Compound & Symmetry & System & Theory & Result & measured \\
\hline
spinel zinc rhodate & - & temperature: 900, bands: hse06, carriers: electrons, doping: 19 & phonons at Γ and the response to a field (r²SCAN) & static permittivity, as AMSET was given it 11.0; polar phonon's effective energy 60 meV & - \\
hexagonal La2 Rh1 Si3 & P6/mmm & - & r2SCAN meta-GGA & redness a* less yellowness b* -4.0 & - \\
AlAsO4 & I41md & - & a learned potential, on a structure that the potential relaxed and DFT didn't & volume by a learned potential, on a structure that it relaxed and DFT didn't 8.78 Å³ per atom; formation energy by a learned potential, on a structure that it relaxed and DFT didn't -2.321 eV per atom; energy above rivals by a learned potential, on a structure that it relaxed and DFT didn't 18 meV per atom & AlAsO4 (P3121): volume 13.61 Å³/atom (173 K, diffraction), formation enthalpy -1431.1 kJ/mol (298.15 K) \\
LaTh2CuAs4 & I-42d & - & HSE06 hybrid DFT & computed band gap 0.59 eV & - \\
PtBi6Te2 & P-3m1 & - & r²SCAN+D4 & volume 32.1 Å³/atom & - \\
tetragonal Al2 Ca3 Ge2 O12 Sr1 & P-4m2 & - & r²SCAN+rVV10 & spin polarisation of the current, negative for the minority spin -36 %; root-mean-square Fermi velocity 2.56 10⁵ m/s; lowest plasma frequency of any direction 2.50 eV; resistivity times mean free path 20.3 10⁻¹⁶ Ω m²; resistivity times mean free path, along the best axis 20.3 10⁻¹⁶ Ω m²; resistivity times mean free path, along the worst axis 20.3 10⁻¹⁶ Ω m² & - \\
monoclinic Ge1 S2 Sn1 & P21/c & temperature: 600, bands: hse06, carriers: electrons, doping: 19 & AMSET without the carriers' screening of phonons (r²SCAN's bands fitted to HSE06's, with spin-orbit coupling) & mobility of electrons at 600 K by AMSET 44 cm²/(V s); mobility of electrons at 600 K by AMSET along the second-best axis 40 cm²/(V s); share of polar phonons in the pure crystal's scattering of electrons at 600 K 95 %; rate at which polar phonons scatter electrons in the pure crystal at 600 K 102.5 per ps; mobility with 10¹⁹ electrons per cm³ at 600 K by AMSET 40 cm²/(V s); conductivity with 10¹⁹ electrons per cm³ at 600 K by AMSET 64 S/cm & - \\
cubic Be3P2 (triberyllium diphosphide) & Ia-3 & - & HSE06 hybrid DFT & highest vibration at Γ, without the longitudinal shift, in HSE06 648 cm⁻¹; strength of the strongest infrared line in HSE06 2499 km/mol per formula unit; strength per volume of all the infrared lines in HSE06 72.65 km/mol per Å³; share of the strongest infrared line in the strength of all, in HSE06 52 %; frequency of the strongest infrared line in HSE06 445 cm⁻¹ & - \\
PaTa2B3O12 & P-1 & (10-1) surface & r2SCAN meta-GGA & surface energy 0.67 J/m2 & - \\
trigonal Ca1 Cd1 Sb2 Zn1 & P3m1 & - & r2SCAN meta-GGA & density 5.61 g/cm³; energy above competing phases 27 meV/atom; cohesive energy 2.49 eV/atom & - \\
rhombohedral Hf2 N2 S2 Zn1 & R-3m & - & HSE06 hybrid DFT & computed band gap 2.50 eV & - \\
orthorhombic HfO2 (hafnium(IV) oxide) & Pbcn & - & HSE06 hybrid DFT & magnetic moment 0.00 μB/atom & - \\